## O3 Pb1 Rb2 (Cmc21)
r²SCAN results
mean atomic volume: 20.5 Å³ per atom
observed: volume 20.34 Å³/atom (diffraction)

## BaLa2S2F4 (I4/mmm)
r²SCAN results
formation enthalpy: -3.68 eV atom⁻¹

## In2 Pt3 Sb1 (P212121)
r²SCAN+rVV10 results
mean atomic volume: 19.1 Å³ per atom

## B2 C2 W1 (P-6m2)
r²SCAN results
formation enthalpy: 0.23 eV atom⁻¹